First-principles data

Ti$_5$Ru$_7$Sb$_3$ (No. 160)
functional: DFT-r2SCAN
remark: the magnetic order is undecided
net magnetization: 0.03 μB/atom

AgScP$_2$S$_6$ (No. 163)
functional: DFT-HSE06
calculated bandgap energy: 2.96 eV

Ta$_2$BSe$_2$ (No. 164)
functional: DFT-r2SCAN
transport spin polarization (negative if minority spins dominate): 0.0 %
minimum plasma energy ħω_p over all directions: 0.94 eV
largest principal plasma frequency: 4.68 eV
resistivity scaling figure of merit ρ$_0$ × λ: 19.4 10⁻¹⁶ Ω m²
ρλ along the best axis: 13.2 10⁻¹⁶ Ω m²
ρλ figure of merit along the least favorable axis: 310.2 10⁻¹⁶ Ω m²

ZrV2H3 (R-3m)
functional: DFT-r2SCAN
highest Γ-point phonon frequency without LO–TO splitting: 1589 cm-1
lowest optic-mode frequency ω$_{opt}$,min: 150 cm-1
vibrational frequency of hydrogen moving in phase with its own copies: 1363 cm-1

SnO(CO3) (Amm2)
functional: r2SCAN+rVV10
net magnetization: 0.00 μB/atom

NiAs-type CuSn
functional: DFT-r2SCAN
solar absorptance α$_s$ (flat surface): 20 %
negative of the ratio of the real to the imaginary part of the permittivity at 633 nm: 1.13
optical reflectance for 633 nm light: 81 %
T$_{vis}$ (10 nm film): 16 %

SnS (tin monosulfide) (No. 11)
functional: DFT-r2SCAN
optical permittivity ε$_{opt}$: 14.04
expt.: SnS (Pnma): electronic permittivity = 19 (single crystal, along b, 300 K, oscillator fit to polarised far-infrared reflectivity)

KScF$_4$ (potassium tetrafluoroscandate) (No. 63)
functional: DFT-PBEsol
net magnetization: 0.00 μB/atom